First-principles data

| crystal | symmetry | case | theory | remark | result | observed |
|---|---|---|---|---|---|---|
| Pb2ZnBr6 | I4/mmm | using the Pb2ZnCl6 cell parameters | rVV10 | - | mean distance to the nearest neighbour 2.736 Å; mean distance from the Br site to its first shell of neighbours 3.102 Å | - |
| NaC | I41/acd | (001) plane strained biaxially by +2.25% | PET-OMAD-S (machine-learned potential) | - | volume 18.2 Å³ per atom | unstrained NaC (I41/acd): volume = 18.12 Å³/atom (diffraction) |
| rock-salt HgTe | Fm-3m | - | DFT-PBEsol | - | density 10.05 g/cm³; mean distance to the nearest neighbour 3.004 Å; lattice constant a 6.008 Å; mean distance from the Hg site to its 6 nearest neighbours 3.004 Å | HgTe (coloradoite, F-43m): density = 8.07 g/cm³ (natural mineral) |
| FePCl | Pmn21 | - | DFT (LDA) | - | electron effective mass 0.67 electron masses | - |
| VO2 | I41/amd | - | DFT-PBE | doubtful: it includes the strain energy of another functional's geometry | formation energy -2.30 eV per atom | V2O4 (α, P21/c): formation enthalpy = -341.1 kcal/mol (298 K) |
| Be12Mn | I4/mmm | - | DFT-PBEsol | - | density 2.568 g/cm³; mean distance to the nearest neighbour 2.135 Å; lattice constant a 7.165 Å; lattice constant c 4.109 Å; mean distance from the Mn site to its 20 nearest neighbours 2.607 Å | density = 2.403 g/cm³ (X-ray density), a = 7.276, c = 4.256 Å (ThMn12 type) |
| RbH | Fm-3m | using the CsH cell parameters | PET-OMAD-S (machine-learned potential) | - | bulk modulus 6 GPa | RbH (Fm-3m): bulk modulus = 10 GPa (powder, high-pressure X-ray diffraction) |
| CrTiN2 | P4/mmm | - | DFT-PBE | - | density of states within about 0.2 eV of the Fermi level 0.345 states/eV per atom; mean Fermi velocity 5.386 10⁵ m/s; spin polarisation near the Fermi level -14.52 %; largest spin moment on one atom 2.321 μB | - |